An atomically thin sheet of LuNbSe4 (+0.75% in-plane uniaxial strain perpendicular to the shortest lattice vector) was studied in GGA-PBE, where its transverse strain in the plane equals -0.126 %. Within LDA, CsCl-type TlBr (Pm-3m) (on the lattice of TlI) is found to have a mean electron mass of 0.20 electron masses. When unstrained TlBr (Pm-3m) is measured, the electron mass is 0.52 m_e (polaron mass, cyclotron resonance). A15 Nb3Si was studied in GGA-PBE, where its volume equals 17 Å³ per atom. When Nb3Si (Pm-3m) is measured, the volume is 18.79 Å³/atom (diffraction). delafossite CuRhO2 (R-3m) (+2.25% shear strain between [0001] and [1-100]) was studied in GGA-PBEsol (remark: without LO-TO splitting), where its top optical phonon equals 687 cm⁻¹. orthorhombic HfPtSi4 (Amm2) (in the TiPtSi4 lattice) was studied in GGA-PBEsol, where its density of states within about 0.2 eV of the Fermi level equals 0.440 states/eV per atom. Within r²SCAN, tetragonal Cd5S2Se2Te (I-4m2) is found to have a calculated band gap of 0.9 eV. Within r²SCAN+D3(BJ), In2O (Pn-3m) is found to have a volume of 21 Å³ per atom. Within r²SCAN, monoclinic HfPt3Si4 (Pm) (uniaxial strain ε = +1.6% along [100]) is found to have a lattice constant a of 5.755 Å, a lattice constant b of 3.617 Å, a lattice constant c of 6.191 Å, a density of 11.29 g/cm³, a mean distance to the nearest neighbour of 2.470 Å and a shortest distance from Si to its first shell of neighbours of 2.416 Å. Within r²SCAN, NbFeSb half-Heusler (remark: without LO-TO splitting) is found to have a top optical phonon of 266 cm⁻¹. Within PET-OMat-S (machine-learned potential), rock-salt LiBr (Fm-3m) (+1.8% shear strain between [001] and [110]) is found to have a lowest optical phonon at the zone centre (negative if imaginary) of 141.5 cm⁻¹. Within GGA-PBEsol, a sheet of Hf2ZrS4Se2 (+0.8% uniaxial strain along a shortest lattice vector) is found to have an energy relative to the unstrained cell of 0.549 meV/atom and a uniaxial stress, positive in tension of 0.599 N/m. Within GGA-PBEsol, trigonal MgCdSSe (P3m1) is found to have a calculated band gap of 1.6 eV.